Compound, Symmetry, Method, Remark, Highest optical phonon frequency at Γ [cm-1], expt.
palmierite-type Ba3O8V2, -, optB86b-vdW, without LO-TO splitting, 850, -
brucite H2MgO2, -, HSE06+D3, without LO-TO splitting, 3901, "highest zone-centre phonon 3698 cm⁻¹ (brucite, powder, FTIR)"
TlCl, Pm-3m, r2SCAN0, without LO-TO splitting, 43, zone-centre TO phonon 63.71 cm⁻¹
spinel CdCr2O4, Fd-3m, rev-vdW-DF2, without LO-TO splitting, 657, "highest zone-centre phonon 647 cm⁻¹ (cubic spinel, single crystal, 290 K, Raman scattering)"
zircon-type O4PTm, -, vdW-DF3-opt2, without LO-TO splitting, 1038, "highest zone-centre phonon 1065 cm⁻¹ (single crystal, 295 K, polarised Raman scattering)"
CuFeS2, I-42d, "r2SCAN, harmonic", without LO-TO splitting, 361, -
RbCoF3, Pm-3m, r2SCAN+D3, without LO-TO splitting, 395, highest zone-centre phonon 372.6 cm⁻¹ (infrared reflectivity fit)
HgCl, I4/mmm, PBE0, without LO-TO splitting, 287, "highest zone-centre phonon 270 cm⁻¹ (A1g symmetric Hg-Cl stretch, Raman)"
Fe2MgO4, Imma, DFT (LDA), without LO-TO splitting, 646, -
perovskite KCuF3, I4/mcm, RPBE, without LO-TO splitting, 463, -
zincblende AsGa, -, rVV10, without LO-TO splitting, 247, highest zone-centre phonon 268.2 cm⁻¹ (far-infrared ellipsometry)
pyrochlore O7Ti2Y2, -, LAK, without LO-TO splitting, 776, -
Mn3O4, I41/amd, rev-vdW-DF2, without LO-TO splitting, 592, "highest zone-centre phonon 660 cm⁻¹ (tetragonal spinel, single crystal, 300 K, Raman scattering)"
HgTe, F-43m, RPBE, without LO-TO splitting, 86, "HgTe (zinc blende, F-43m): highest zone-centre phonon 116 cm⁻¹ (film, 1.5 K, resonant Raman scattering)"
rocksalt ClNa, -, rev-vdW-DF2, without LO-TO splitting, 171, "ClNa (Fm-3m): highest zone-centre phonon 164 cm⁻¹ (film, far-infrared transmission)"
cubic AsB, F-43m, r2SCAN+rVV10, without LO-TO splitting, 701, "highest zone-centre phonon 697.7 cm⁻¹ (zinc blende, single crystal, Raman spectroscopy)"
KV4O10, Cmcm, DFT (r2SCAN), without LO-TO splitting, 1080, -
rocksalt TeYb, -, optB88-vdW, without LO-TO splitting, 115, zone-centre TO phonon 98 cm⁻¹ (IR)
rocksalt SeSr, -, B3LYP, without LO-TO splitting, 124, zone-centre TO phonon 141 cm⁻¹
CdCl2, R-3m, MS2, without LO-TO splitting, 220, -
PtSe2, P-3m1, PBE+D3, without LO-TO splitting, 217, -
zincblende BN, -, MS2, without LO-TO splitting, 1085, "highest zone-centre phonon 1056 cm⁻¹ (zinc blende (cubic), Raman scattering)"
Ge-I, -, rVV10, without LO-TO splitting, 262, "highest zone-centre phonon 300.7 cm⁻¹ (diamond, single crystal, 298 K, Raman scattering)"
EuPd2Si2, I4/mmm, vdW-DF2, without LO-TO splitting, 312, "highest zone-centre phonon 339 cm⁻¹ (tetragonal ThCr2Si2-type, single crystal, 300 K, Raman scattering)"